Cd6SnS3Se4 [Cm]
functional: GGA-PBEsol
volume: 22 Å^3/atom

AuCl3 [P21/c], +0.5% biaxial strain in the (001) plane
functional: GW (G₀W₀@r2SCAN)
computed band gap E_g: 3.6 eV

SiH4 [I-43m]
functional: HSE06+D3
remark: doubtful: two programs disagree under rev-vdW-DF2
volume: 14 Å^3/atom

KMgBiI6 [P312], +1.5% biaxial strain in the (0001) plane
functional: r2SCANh
computed band gap E_g: 3.7 eV

Yb3InC [Pm-3m], -1% uniaxial strain along [111]
functional: r²SCAN
volume: 25 Å^3/atom

Ta3Co5 [Cmmm], -2.4% uniaxial strain along [010]
functional: r²SCAN
mean density of states in a window of roughly ±0.2 eV centred on E_F: 0.855 states/eV per atom
E(ε) − E(0): 5.433 meV/atom
stress along the uniaxial loading direction (positive for tension): -5.363 GPa

AgAuSnO2 [C2/c], cell parameters taken from AgAuPbO2
functional: PBE0
computed minimum direct energy gap: 2.885 eV

CrVO4-type GaPO4, cell parameters taken from AlPO4
functional: evGW0@r2SCAN
computed minimum direct energy gap: 7.315 eV
experiment: unstrained GaPO4 (P3121): band gap 7.1 eV

ZnGeP2 [Pmn21]
functional: AM05
computed band gap E_g: 0.0 eV
experiment: ZnGeP2 (I-42d): band gap 2.2 eV

Nb3Ru5Ir4 [Pmmm]
functional: MS1
heat of formation: -0.4 eV per atom

La2Pt8NiPd [P63/mmc]
functional: MACE-MPA-0 (machine-learned potential)
compression modulus: 173 GPa

Hf3NbZn8 [P3m1]
functional: PET-OMat-S (machine-learned potential)
compression modulus: 114 GPa

Ta2Se5 [Cmmm]
functional: HSE
computed band gap E_g: 0.0 eV

Ca2LaIn9 [P4/mmm]
functional: r2SCAN+SOC
mean density of states in a window of roughly ±0.4 eV centred on E_F: 0.473 states/eV per atom

GaAl2As3 [P3m1]
functional: GGA-PBEsol
hole eff. mass (directional harmonic avg.): 0.165 m₀

Mg2Ni3Si [R-3m]
functional: GGA-PBEsol
mean density of states in a window of roughly ±0.2 eV centred on E_F: 0.393 states/eV per atom

C6H16ClIN2Zn [C2/c], at 2 GPa
functional: rVV10
volume: 9 Å^3/atom
experiment: C6H16ClIN2Zn (C2/c) at ambient pressure: volume 10.90 Å³/atom (100 K, diffraction)

SrAg2SnS3Se [P2_1]
functional: mBJ
50th-percentile optical transition energy: 5.908 eV

CsNa2PO4 [I-42m]
functional: HSE
remark: doubtful
hole eff. mass (directional harmonic avg.): 1.977 m₀

Hf2MoWO10 [Pm], biaxially strained by +0.5% in the (001) plane
functional: GGA-PBEsol
remark: doubtful
hole eff. mass (directional harmonic avg.): 2.552 m₀

ScIn2Ga2N5 [R3m]
functional: HSE
a-axis length: 3.372 Å
cell length c: 41.54 Å
ρ_calc: 5.895 g/cm^3
mean distance to the closest neighbouring atom: 2.030 Å

Rb2K2Zn2SiGe [Cm], Cm order with 50% unlike pairs
functional: r²SCAN
ΔE vs. Amm2 order: 0.015 meV/atom

YPt2Ge2 [P4/nmm], at 6 GPa
functional: CHGNet 0.3.0 (machine-learned potential)
lowest q = 0 optical phonon frequency ν_opt (minus sign if imaginary): 17.32 cm^-1

Hg3Cd5S7Se [P3m1], cell parameters taken from Hg3Zn5S7Se
functional: DFT-LDA
hole eff. mass (directional harmonic avg.): 0.206 m₀